{"formula": "Cs2AgTiF6", "sg": "#225", "case": "P = 3 GPa", "xc": "PBEsol", "maximum spin magnetic moment on a single atom [μB]": 0.884}
{"formula": "Sr2CoWS6", "sg": "Fm-3m", "case": "at 8 GPa", "xc": "PBE", "maximum spin magnetic moment on a single atom [μB]": 0.756}
{"formula": "alpha-LiFePO4", "xc": "RPBE", "remark": "not the ground state", "maximum spin magnetic moment on a single atom [μB]": 3.493, "expt.": "ordered moment = 4.09 μB (olivine, orthorhombic, for Fe, quoted from earlier work)"}
{"formula": "VSSe", "case": "sheet, -1% biaxial strain in its plane", "xc": "PBE+U", "maximum spin magnetic moment on a single atom [μB]": 1.296, "E_strained − E_unstrained [meV per atom]": 2.064, "mean in-plane 2D stress (positive = tensile) [N/m]": -1.007}
{"formula": "Li2MnSiO4", "sg": "#42", "case": "+1% biaxial strain parallel to (100), zero out-of-plane strain", "xc": "PBE", "maximum spin magnetic moment on a single atom [μB]": 4.755}
{"formula": "La3GdO4Cl4", "sg": "Pmm2", "xc": "PBE+U", "maximum spin magnetic moment on a single atom [μB]": 6.840}
{"formula": "CdMnTi2O6", "sg": "#146", "xc": "PBE+U", "maximum spin magnetic moment on a single atom [μB]": 4.618}
{"formula": "Mg4Ni5Ga6", "sg": "#160", "xc": "PBE", "maximum spin magnetic moment on a single atom [μB]": 0.000}
{"formula": "CuMnO2", "sg": "#2", "xc": "vdW-DF-cx", "maximum spin magnetic moment on a single atom [μB]": 3.477, "expt.": "ordered moment = 3.05 μB (triclinic, magnetically ordered, powder, for Mn, earlier neutron diffraction)"}
{"formula": "MgMn3Se4", "sg": "#115", "xc": "HSE06", "maximum spin magnetic moment on a single atom [μB]": 4.385}
{"formula": "BaMnSb2", "sg": "#139", "case": "uniaxial strain ∥ [110]: -1.5%", "xc": "PBE", "maximum spin magnetic moment on a single atom [μB]": 3.755, "E_strained − E_unstrained [meV per atom]": 1.495, "uniaxial normal stress (compression negative) [GPa]": -0.983, "expt.": "BaMnSb2 (I4/mmm): ordered moment = 3.95 μB (for Mn, at 4 K, by neutron diffraction, on a single crystal)"}
{"formula": "Zr3Co3Ge2Si", "sg": "#174", "xc": "LDA", "remark": "doubtful", "maximum spin magnetic moment on a single atom [μB]": 0.000}
{"formula": "Rb4K2Co2O5", "sg": "C2/m", "xc": "PBE+U", "maximum spin magnetic moment on a single atom [μB]": 2.520}
{"formula": "Ni3In2VO8", "sg": "#166", "xc": "PBE+U", "maximum spin magnetic moment on a single atom [μB]": 1.780}
{"formula": "Ca5Ni2Sb", "sg": "#140", "xc": "PBE", "maximum spin magnetic moment on a single atom [μB]": 0.000}
{"formula": "FeCoF4", "sg": "Cmmm", "case": "-2.4% uniaxial strain along [010]", "xc": "PBEsol+U", "maximum spin magnetic moment on a single atom [μB]": 3.445}